Calculations on YVO4 [#14] with r2SCAN meta-GGA yield a net magnetic moment μ of 0.00 μ_B/atom. With r2SCAN meta-GGA, we obtain for the (101) surface of K2TlGaO4 [I-4] a surface formation energy of 0.79 J m-2. Calculations on ZnMnO2 [P3m1] with r2SCAN+U yield a ρ of 5.04 g/cm3 and a decomposition energy (negative if stable) of 17 meV/atom. Calculations on c-BN with r2SCAN meta-GGA yield a ρ of 3.50 g/cm3. Experiment gives it a density of 3.48 g/cm³ (cubic, zincblende, theoretical density). With r2SCAN meta-GGA, we obtain for Co4B2H [#121] a volume of 7.7 A^3/atom. Calculations on ZrIrBi [#216] with r2SCAN meta-GGA yield an energy of the ZrBeSi-type phase relative to this phase of 510 meV/atom. With r2SCAN meta-GGA, we obtain for BaMnAs [#129] an E_f of -0.87 eV per atom. With HSE06 hybrid DFT, we obtain for GdRuO4 [Pca21] a calculated band gap of 1.97 eV. Calculations on NiSeO3 [#62] with r2SCAN+U yield a rigidity modulus of 65 GPa and a Young's modulus of elasticity of 165 GPa. With r2SCAN meta-GGA, we obtain for Fe3Ge (112) [#139] a workfunction of 4.66 eV. Calculations on GeTe [R-3m] with r2SCAN+rVV10 yield a rigidity modulus of 20 GPa and a Young's modulus of elasticity of 49 GPa. In experiments on GeTe (R3m), the shear modulus is 20 GPa (resonant ultrasound spectroscopy at room temperature) and the Young's modulus is 50.9 GPa (resonant ultrasound spectroscopy at room temperature). Calculations on NiAl3Ge3 [#164] with r2SCAN meta-GGA yield a ρ of 4.45 g/cm3, a decomposition energy (negative if stable) of 45 meV/atom, a crystal binding energy relative to isolated atoms of 4.06 eV per atom and a density of states at the Fermi level of 0.16 per eV per atom. Calculations on Mn13Ir7 [#83] with r2SCAN with spin-orbit coupling in second variation yield an orbital contribution μ_L to the moment of the most magnetic atom in r²SCAN of 0.032 μ_B. Calculations on Cu3InO6 [#10] with r2SCAN meta-GGA yield an E_f of -0.81 eV per atom. With r2SCAN+U+rVV10, we obtain for CdMnGeO4 (121) [#62] a surface formation energy of 1.19 J m-2. With r2SCAN meta-GGA, we obtain for InTi3N5 [P2/m] a ρ of 4.22 g/cm3, a decomposition energy (negative if stable) of 81 meV/atom, a crystal binding energy relative to isolated atoms of 5.76 eV per atom and a density of states at the Fermi level of 0.29 per eV per atom. Calculations on Hg5W18O54 [#157] with G0W0 with the Bethe-Salpeter equation (from r2SCAN) yield a calculated E_g^opt (G0W0+BSE) of 1.87 eV and a calculated excitonic binding energy entering the optical bandgap of 0.25 eV. With r2SCAN meta-GGA, we obtain for Mn3Ir5 [#65] an E_f of -0.33 eV per atom. With r2SCAN meta-GGA, we obtain for Mg2ZrO4 [#91] a net magnetic moment μ of 0.00 μ_B/atom. With r2SCAN+rVV10, we obtain for BiCrBPTe6 [#1] a calculated band gap of 0.85 eV. With diffusion Monte Carlo on cohesion (with LDA's fixed nodes, against r2SCAN), we obtain for Ba2SbI [#166] a DMC correction to the cohesive energy of 0.00 eV per atom. With r2SCAN meta-GGA, we obtain for Ba4Sc3O10 [#139] (remark: the magnetic order is undecided) a net magnetic moment μ of 0.18 μ_B/atom. With r2SCAN meta-GGA, we obtain for Ni5ZrO4(BO3)2 (120) [#26] an ionization energy of 4.40 eV. With r2SCAN+rVV10, we obtain for BiGeSe4 [#194] an E_f of -0.05 eV per atom. Calculations on NiTi2Te5 [#164] with r2SCAN+rVV10 yield a net magnetic moment μ of 0.00 μ_B/atom. Calculations on InNb3O6 [#4] with r2SCAN meta-GGA yield a ρ of 5.96 g/cm3, a decomposition energy (negative if stable) of 55 meV/atom, a crystal binding energy relative to isolated atoms of 6.33 eV per atom and a density of states at the Fermi level of 0.03 per eV per atom. With r2SCAN meta-GGA, we obtain for YTi4N5 [P63/mmc] a ρ of 5.64 g/cm3, a decomposition energy (negative if stable) of 145 meV/atom, a crystal binding energy relative to isolated atoms of 6.48 eV per atom and a density of states at the Fermi level of 0.11 per eV per atom. With r2SCAN+rVV10, we obtain for Ba4Ag2PbBi2Te6 [#166] a net magnetic moment μ of 0.00 μ_B/atom. Calculations on GeS4 [#4] with r2SCAN+rVV10 yield an E_f of -0.21 eV per atom. Calculations on RbSn2P2 [#166] with rev-vdW-DF2 yield a ρ of 4.65 g/cm3, a decomposition energy (negative if stable) of 2 meV/atom and a density of states at the Fermi level of 0.33 per eV per atom. With r2SCAN meta-GGA, we obtain for ZrSi3 [Pmma] a volume of 17.9 A^3/atom. With r2SCAN+DMFT at 600 K with a fixed double counting, paramagnetic, we obtain for WMn [#221] (double counting: fixed, bands: r2scan, kelvin: 600) a calculated paramagnetic-phase band gap from dynamical mean-field theory of 0.0 eV, an effective mass enhancement from dynamical mean-field theory of 1.30, a Sommerfeld coefficient γ per formula unit from DMFT of 7.5 mJ/(mol K²), a DMFT local moment m_loc on long timescales of 0.46 μ_B and an instantaneous local moment (DFT+DMFT) of 1.8 μ_B.